Simulation summary

TiSe5 (Cmcm), +2.4% biaxial strain in the (010) plane / r2SCAN+D3(BJ) / energy difference ΔE with respect to the unstrained lattice 10.84 meV atom⁻¹ / average in-plane stress (tensile positive) 2.978 GPa
Sr4GeSeCl2 (P2/m) / HSE06 / strong-absorption edge at α = 10 × 10⁴ cm⁻¹ 1.568 eV / reflectivity at 589 nm 22.74 % / 589 nm refractive index 2.525 / absorption index k at 589 nm 0.804 / 193 nm refractive index 1.567 / absorption index k at 193 nm 0.982
AuGaSe2 (gold gallium selenide) (P-4m2) / r2SCAN+D4 / atomic volume 24.3 A^3/atom
Zn6STe5 (P3m1), +3% (10-10) biaxial strain / PBEsol / theoretical energy band gap 0.26 eV
Hg2GeSiAs4 (Aem2) / r²SCAN (remark: doubtful: it includes the strain energy of another functional's geometry) / ΔHf 0.02 eV per atom
MgVF6 (magnesium vanadium fluoride) (C2/m), C2/m chemical order, 56% hetero-pairs / r²SCAN / net magnetization 0.12 Bohr magnetons per atom
trifluoroiodomethane (Cmc2_1), +0.75% (010) biaxial strain / rev-vdW-DF2 / atomic volume 20.6 A^3/atom
ST12 germanium, +1.5% (100) biaxial strain / HSE06 (remark: doubtful: the k-mesh, or the interpolation on it, may be too coarse) / strong-absorption edge at α = 10 × 10⁴ cm⁻¹ 1.649 eV
NbPdSi (niobium palladium silicide) (Pnma), under uniaxial strain of +1% in the [100] direction / HISS / atomic volume 14.9 A^3/atom
Fe2Pt5Ni3 (C2/m) / PBEsol / near-Fermi-level density of states (DOS, window half-width ≈ 0.2 eV) 1.029 states/eV per atom / spin polarization P close to the Fermi level -35.58 % / highest spin moment of any atom 2.939 μ_B
GeP2O6F2 (P-3) / r2SCAN+D3(BJ) / ΔHf -2.41 eV per atom
Cr7Ge (Pm-3), +2% biaxial strain in the (111) plane, other dimensions held / LDA / near-Fermi-level density of states (DOS, window half-width ≈ 0.2 eV) 1.008 states/eV per atom
lanthanum oxide (Pnma), -0.5% (100) biaxial strain / r²SCAN / theoretical energy band gap 2.86 eV [measured: unstrained La2O3 (P-3m1): band gap 5.4 eV]
L10 iron palladium, ferromagnetic alignment / LDA (VWN) / near-Fermi-level density of states (DOS, window half-width ≈ 0.4 eV) 0.791 states/eV per atom / spin polarization P close to the Fermi level -55.63 % / highest spin moment of any atom 2.861 μ_B [measured: FePd (P4/mmm): ordered moment 3.01 μB (for Fe, extrapolated from room temperature to 0 K, by neutron diffraction)]
NiGe (P4/mmm), on the lattice of NiSi / CHGNet 0.3.0 (machine-learned potential) / C44 35.41 GPa / Poisson's ratio νH in the Hill approximation 0.452 / longitudinal sound velocity vl (polycrystalline) 6.807 km/s / S-wave velocity of the polycrystalline material 2.008 km/s / θD from elastic constants 305.1 K
Sn4SeS3 (Pm) / evGW0@r2SCAN / theoretical energy band gap 0.56 eV [measured: SnS0.75Se0.25 (alloy, orthorhombic, Pnma): smallest direct gap 1.2 eV (film, UV-Vis transmission)]
CdSnZn2Te4 (cadmium tin zinc telluride) (I-4), +0.75% (001) biaxial strain / PET-MAD-S 1.6 (machine-learned potential) / atomic volume 34.1 A^3/atom
calcium selenite (P2_1/c), +1.5% (010) biaxial strain / MACE-MPA-0 (machine-learned potential) / atomic volume 15.4 A^3/atom
VMnFeSn intermetallic (F-43m) / PBEsol+DMFT / max. long-lived d moment (PM state) 0.218 μ_B / largest instantaneous d-electron local moment 1.936 μ_B / quasiparticle mass renormalization 1.359
carbon dioxide (P4_2/mnm) / rVV10 (remark: doubtful) / directional harmonic mean hole mass ⟨1/mh*⟩⁻¹ 3.150 m0
ZrGe4SiN8 (I-4) / r²SCAN / density ρ 5.257 g cm⁻³ / average distance from each atom to its closest neighbor 1.819 Å / cell parameter a 6.925 Å / length of lattice vector c 6.875 Å / average nearest-neighbor distance at the 4-coordinate Zr site 2.006 Å
Ru3Ni2Cu (P4mm), -1.5% biaxial strain in the (001) plane / PET-OMAD-S (machine-learned potential) / atomic volume 12.1 A^3/atom
Pb2BiNbO6 (R3) / LDA / directional harmonic mean hole mass ⟨1/mh*⟩⁻¹ 0.667 m0
Co4PdFe intermetallic (Cm) / PBEsol / average nearest-neighbor distance at the 12-coordinate Fe site 2.509 Å
Cr2PdTe6 (chromium palladium telluride) (P-31m) / PBEsol+SOC / near-Fermi-level density of states (DOS, window half-width ≈ 0.2 eV) 0.459 states/eV per atom / highest spin moment of any atom 2.784 μ_B / maximum absolute site-resolved orbital moment m_orb 0.012 μ_B
FePd6Ni2 intermetallic (Fmmm), (001) in-plane biaxial strain of +2.4%, no out-of-plane cell relaxation / BEEF-vdW / near-Fermi-level density of states (DOS, window half-width ≈ 0.2 eV) 0.907 states/eV per atom / spin polarization P close to the Fermi level -62.46 % / highest spin moment of any atom 3.210 μ_B
Ba3Be3As2PH3 (R3), +1.6% (10-10) biaxial strain / HSE06 / theoretical energy band gap 2.10 eV
AgAlSe2O8 (C2/m), at 4 GPa / TPSS / electron band mass 0.45 m0
AuSnAs (gold tin arsenide) (C2) / PET-OMat-S (machine-learned potential) / atomic volume 26.3 A^3/atom
InAl5As5Sb (Cm) / MACE-MPA-0 (machine-learned potential) / atomic volume 25.2 A^3/atom
WReTe4 (tungsten rhenium telluride) (Pmmn) / rev-vdW-DF2 / atomic volume 25.8 A^3/atom
SrPtAl2 (P21/m), on the lattice of SrFeAl2 / r²SCAN / θD from elastic constants 286.7 K